DFT results

Compound  Symmetry  Case  measured  Theory  Remark  Result
YAuSn  #186  -  -  GGA-PBEsol  -  density of states within about 0.2 eV of the Fermi level 0.147 states/eV per atom; Drude plasma energy (mean over directions) 1.755 eV; Drude plasma energy (in the basal plane) 1.990 eV; Drude plasma energy (along c) 1.151 eV; resistivity times mean free path, ρλ (mean over directions) 84.07 10⁻¹⁶ Ω m²; resistivity times mean free path, ρλ (in the basal plane) 69.96 10⁻¹⁶ Ω m²
sodium zinc antimonide (NaZnSb)  #129  -  -  PW91  -  density of states within about 0.2 eV of the Fermi level 0.106 states/eV per atom
TiTaGe<sub>2</sub>  #123  -  -  GGA-PBE  -  density of states within about 0.2 eV of the Fermi level 0.583 states/eV per atom; mean Fermi velocity 4.110 10⁵ m/s
dibarium nitride (Ba<sub>2</sub>N)  #166  P = 1 GPa  -  GGA-PBEsol  -  density of states within about 0.2 eV of the Fermi level 0.681 states/eV per atom; mean Fermi velocity 2.822 10⁵ m/s; Drude plasma energy (mean over directions) 2.352 eV; Drude plasma energy (in the basal plane) 2.730 eV; Drude plasma energy (along c) 1.301 eV; resistivity times mean free path, ρλ (mean over directions) 26.73 10⁻¹⁶ Ω m²
alpha-nickel(II) sulfide  #194  P = 15 GPa  -  r²SCAN  -  density of states within about 0.2 eV of the Fermi level 0.568 states/eV per atom; mean Fermi velocity 3.679 10⁵ m/s; Drude plasma energy (mean over directions) 4.667 eV; Drude plasma energy (in the basal plane) 3.991 eV; Drude plasma energy (along c) 5.787 eV; resistivity times mean free path, ρλ (mean over directions) 10.85 10⁻¹⁶ Ω m²
hcp magnesium  #194  P = 1 GPa  -  WC  doubtful  density of states within about 0.2 eV of the Fermi level 0.367 states/eV per atom
body-centered cubic molybdenum  -  P = 7.5 GPa  -  vdW-DF-C09  -  density of states within about 0.2 eV of the Fermi level 0.619 states/eV per atom; mean Fermi velocity 8.164 10⁵ m/s
rock-salt yttrium monosulfide  -  -  shear modulus 48.9 GPa (from the elastic constants, on a single crystal), Young's modulus 125.5 GPa (single crystal, isotropic average of ultrasonic single-crystal elastic constants), C11 250 GPa, C12 20 GPa  r²SCAN  -  density of states within about 0.2 eV of the Fermi level 0.440 states/eV per atom; mean Fermi velocity 9.027 10⁵ m/s; shear modulus (Hill average) 49.50 GPa; Young's modulus (Hill average) 127.5 GPa; elastic constant C11 246.5 GPa; elastic constant C12 27.28 GPa
B2 ScPt  #221  -  -  r²SCAN  -  density of states within about 0.2 eV of the Fermi level 0.533 states/eV per atom; mean Fermi velocity 8.071 10⁵ m/s; Drude plasma energy (mean over directions) 7.461 eV; resistivity times mean free path, ρλ (mean over directions) 7.508 10⁻¹⁶ Ω m²
alpha-titanium  -  +3% biaxial strain parallel to (0001), zero out-of-plane strain  unstrained Ti (P63/mmc): plasma energy 2.52 eV (Drude fit by eye to infrared optical constants)  GGA-PBEsol  -  density of states within about 0.2 eV of the Fermi level 1.122 states/eV per atom; mean Fermi velocity 2.647 10⁵ m/s; Drude plasma energy (mean over directions) 3.855 eV; Drude plasma energy (in the basal plane) 3.920 eV; Drude plasma energy (along c) 3.721 eV; resistivity times mean free path, ρλ (mean over directions) 11.57 10⁻¹⁶ Ω m²
NbRe  #67  -  -  optB88-vdW  -  density of states within about 0.2 eV of the Fermi level 0.823 states/eV per atom; mean Fermi velocity 5.203 10⁵ m/s
TiPtCoAl  #99  -  -  r²SCAN  -  density of states within about 0.2 eV of the Fermi level 0.764 states/eV per atom; mean Fermi velocity 3.221 10⁵ m/s; Drude plasma energy (mean over directions) 4.283 eV; Drude plasma energy (in the basal plane) 4.940 eV; Drude plasma energy (along c) 2.497 eV; resistivity times mean free path, ρλ (mean over directions) 10.20 10⁻¹⁶ Ω m²
rock-salt HfN  Fm-3m  -  HfN (Fm-3m): plasma energy 8.09 eV (film, 295 K, Drude-Lorentz fit to published optical spectra)  GGA-PBEsol  -  density of states within about 0.2 eV of the Fermi level 0.301 states/eV per atom; mean Fermi velocity 11.04 10⁵ m/s; Drude plasma energy (mean over directions) 9.306 eV; resistivity times mean free path, ρλ (mean over directions) 6.515 10⁻¹⁶ Ω m²
NiAs-type nickel antimonide  -  -  -  GGA-PBE  -  density of states within about 0.2 eV of the Fermi level 0.563 states/eV per atom; mean Fermi velocity 6.167 10⁵ m/s
CaAuSb  #216  in the CaAuBi lattice  -  DFT-LDA  -  density of states within about 0.2 eV of the Fermi level 0.087 states/eV per atom
WSiN<sub>2</sub>  #156  in the WAlN<sub>2</sub> lattice  -  GGA-PBE  -  density of states within about 0.2 eV of the Fermi level 0.103 states/eV per atom